Calculated properties

| Formula | Symmetry | Theory | Energy of formation [eV/atom] | experiment |
|---|---|---|---|---|
| AlIn2N2P | I-4m2 | r²SCAN | -0.45 | - |
| LaAgPb2 | P4/nmm | optB88-vdW | -0.36 | - |
| D022 TiAl3 | I4/mmm | MACE-MPA-0 (machine-learned potential) | -0.41 | formation enthalpy -145.2 kJ/mol, or -0.37622 eV/atom (from fcc Al and alpha-Ti) |
| NbRu2Al | P4/mmm | r²SCAN | -0.66 | - |
| YScInN3 | P3m1 | LAK | -1.29 | - |
| TiTaW2 | P4mm | r²SCAN | 0.00 | - |
| ZrC2 | P6/mmm | PBE | 0.71 | - |
| VNbN2 | P-6m2 | PBEsol | -1.28 | - |
| AlB2-type TiB2 | P6/mmm | PBEsol | -1.13 | formation enthalpy -292.9 kJ/mol (298 K) |
| TiTa2NbGe4 | I-4m2 | PET-OMAD-S (machine-learned potential) | -0.20 | - |
| La3ZnAg2 | P-3m1 | PET-OMAD-S (machine-learned potential) | -0.34 | - |
| WMoGe | R3m | r²SCAN | 0.35 | - |
| A15 Mo3Ga | - | PET-OMAD-S (machine-learned potential) | -0.19 | formation enthalpy -66.4 kJ/mol (powder, high-temperature direct synthesis calorimetry) |
| L12 Pt3In | Pm-3m | PBE | -0.36 | - |
| TiNbC | R3m | MACE-MPA-0 (machine-learned potential) | -0.58 | - |
| ZrWTi2Ge4 | I-4m2 | PET-MAD-S 1.6 (machine-learned potential) | -0.23 | - |